Computed values

InAl2Sb2As (P3m1) by PBE+D4 → electron effective mass 0.04 m_e
Sc2GeSiO7 (Cm) by DFT-HSE06 → computed electronic band gap 6.39 eV
SrTl (Pm-3m), on the lattice of SrCd by DFT-PBE → N(E) within ~0.2 eV of E_F 0.596 states/eV per atom, average v_F 7.559 10⁵ m/s, intraband plasma frequency ω_p (isotropic average) 5.432 eV, (ρλ)_avg over directions 13.82 10⁻¹⁶ Ω m²
Al2PN (P-4m2), on the lattice of Ga2PN by DFT-PBE (remark: doubtful: differences from other cells or methods may come from unequal k-meshes, smearings or other settings) → Voigt–Reuss–Hill shear modulus 63.26 GPa, Young's modulus (Voigt–Reuss–Hill average) 154.5 GPa, second-order elastic constant C11 176.9 GPa, second-order elastic constant C12 37.59 GPa, second-order elastic constant C13 66.35 GPa, second-order elastic constant C33 138.4 GPa
NbOBrI, two-dimensional crystal, both in-plane lattice constants changed by +1.5% by MACE-MPA-0 (machine-learned potential) → E(ε) − E(0) 4.657 meV atom⁻¹, mean in-plane 2D stress (positive = tensile) 1.317 N/m
MgZnW2O8 (P2), ε_biax = +2% in the (001) plane by DFT-PBE → ε_s 18.3
SbAs (R3m) by r²SCAN+D3(BJ) → V/N 25.5 Å³ per atom [lab value: SbAs (R-3m): volume 25.35 Å³/atom (diffraction)]
CaSnCdO3 (P4mm) by DFT-HSE06 → computed min. direct gap 1.929 eV
YCrO3 (R-3c) by B3LYP → computed electronic band gap 4.42 eV
Zr4Nb2C3N3 (P-3m1) by PET-OMat-S (machine-learned potential) → bulk modulus K 246 GPa
Pb2SnHf3O9 (P4/mmm) by DFT-PBE (remark: doubtful) → electron effective mass 0.26 m_e
Ti2Pt2GeSi (P-4m2), ε_biax = +0.75% in the (001) plane by B3LYP → computed min. direct gap 2.064 eV